DFT results

1. La3Y2LuO9 in P3m1: BEEF-vdW (remark: doubtful: it includes the strain energy of another functional's geometry) E_form -3.51 eV/atom
2. C20H8S2 in P21/c, no. 14, at 1.5 GPa: HSE06+D3(BJ) (remark: doubtful) hole effective mass (harmonic mean over directions) 2.988 m_0
3. Au2BaSe4V in I222, no. 23, spins alternating (110) planes: DFT (PBEsol) atomic volume 25.9 Å³ per atom
4. Sr6ZnAl in Cmmm: r2SCAN meta-GGA atomic volume 42.6 Å³ per atom
5. Hf2TaW6 in C2/m, no. 12, on the lattice of Ti2TaW6: HSE06 hybrid DFT near-Fermi-level density of states (DOS, window half-width ≈ 0.2 eV) 0.573 states/eV per atom
6. CrPt6Y in P4/mmm, no. 123: DFT (PBEsol) elastic modulus C11 295.6 GPa, elastic modulus C12 196.6 GPa, elastic modulus C13 174.9 GPa, elastic modulus C33 311.8 GPa, elastic modulus C44 102.4 GPa, Poisson's ratio (Hill) 0.333
7. Ge3Se4 in C2/m, no. 12: rev-vdW-DF2 near-Fermi-level density of states (DOS, window half-width ≈ 0.2 eV) 0.372 states/eV per atom
8. FeSi-type chromium monogermanide: WC total magnetic moment per atom 0.37 Bohr magnetons per atom
9. disodium chromate in R-3, no. 148, +0.5% biaxial strain in the (0001) plane: DFT (PBEsol) atomic volume 15.3 Å³ per atom; vs lab value: unstrained Na2CrO4 (Cmcm): volume 13.84 Å³/atom (diffraction)
10. potassium tetratitanate in C2/m, no. 12, -2.4% uniaxial strain along [010]: HSE06 hybrid DFT a 18.69 Å, lattice parameter b 3.675 Å, c-axis lattice parameter 12.09 Å, mass density 3.453 g/cc, average nearest-neighbor distance ⟨dNN⟩ 1.929 Å, smallest first-neighbour distance of potassium 2.678 Å; vs lab value: K2Ti4O9 (C2/m): a = 18.25, b = 3.79, c = 12.01 Å (on the paper's own axes)
11. CuFePd3 in Cmcm, no. 63: r2SCAN+rVV10 atomic volume 13.6 Å³ per atom
12. In4O8Si in C2/m, no. 12, at 8 GPa: HSE06 hybrid DFT theoretical electronic band gap 3.03 eV